Computed values

According to r²SCAN+U, Cr₂CsCl₆ in Cm, monoclinic has a maximum local moment m_max of 3.42 μB, a μ_0M of 0.00 T and an E(lowest non-FM order) − E(FM) of -35 meV per magnetic atom. According to HSE06, VHfF₆ in Fm3̄m, cubic has a maximum local moment m_max of 2.29 μB, a μ_0M of 0.00 T and an E(lowest non-FM order) − E(FM) of -1 meV per magnetic atom. At the r2SCAN level, KMgO₈ in I4̄c2, tetragonal shows a maximum local moment m_max of 0.29 μB, a μ_0M of 0.08 T and an E(lowest non-FM order) − E(FM) of -6 meV per magnetic atom. At the r²SCAN+rVV10 level, Mn₃CoTlO₈ in P3̄m1, trigonal shows a maximum local moment m_max of 2.53 μB, a μ_0M of 0.00 T and an E(lowest non-FM order) − E(FM) of -6 meV per magnetic atom. At the r2SCAN level, SnZn₂Ir₄Mn in P4/mmm, tetragonal shows a maximum local moment m_max of 3.88 μB, a μ_0M of 0.00 T, an absolute DOS spin polarization at E_F of 0.0 % and an E(lowest non-FM order) − E(FM) of -37 meV per magnetic atom. According to r2SCAN, PuCaF₅ in P4/mmm, tetragonal (remark: the magnetic order is undecided) has a maximum local moment m_max of 4.60 μB, a μ_0M of 0.67 T and an E(lowest non-FM order) − E(FM) of 1 meV per magnetic atom. At the r2SCAN level, Mn₂UGe₂ in I4/mmm, tetragonal shows a maximum local moment m_max of 3.54 μB, a μ_0M of 0.00 T, an absolute DOS spin polarization at E_F of 0.0 % and an E(lowest non-FM order) − E(FM) of -106 meV per magnetic atom. As measured, Mn2UGe2 (I4/mmm) has a net moment of 1.2 μB/atom (roughly, at a low temperature, by pulsed-field magnetisation, on a single crystal). At the r2SCAN level, LiCuBF₆ in C2/m, monoclinic (remark: the magnetic order is undecided) shows a maximum local moment m_max of 0.76 μB, a μ_0M of 0.09 T and an E(lowest non-FM order) − E(FM) of 0.0 meV per magnetic atom. At the r2SCAN level, CsCuBF₆ in Cmcm, orthorhombic (remark: the magnetic order is undecided) shows a maximum local moment m_max of 0.77 μB, a μ_0M of 0.08 T and an E(lowest non-FM order) − E(FM) of 0.0 meV per magnetic atom. According to r2SCAN, Al₄Fe₅Mn₂V₂ in Cmcm, orthorhombic has a maximum local moment m_max of 3.49 μB, a μ_0M of 0.50 T, an absolute DOS spin polarization at E_F of 25 % and an E(lowest non-FM order) − E(FM) of 6 meV per magnetic atom. According to r²SCAN+U, FeTiO(PO4) in C2/m has a maximum local moment m_max of 3.47 μB, a μ_0M of 0.00 T and an E(lowest non-FM order) − E(FM) of -10.5 meV per magnetic atom. At the r²SCAN+U level, NiMn2Cl6 in P2/m (remark: the magnetic order is undecided) shows a maximum local moment m_max of 4.49 μB, a μ_0M of 0.48 T and an E(lowest non-FM order) − E(FM) of -24 meV per magnetic atom.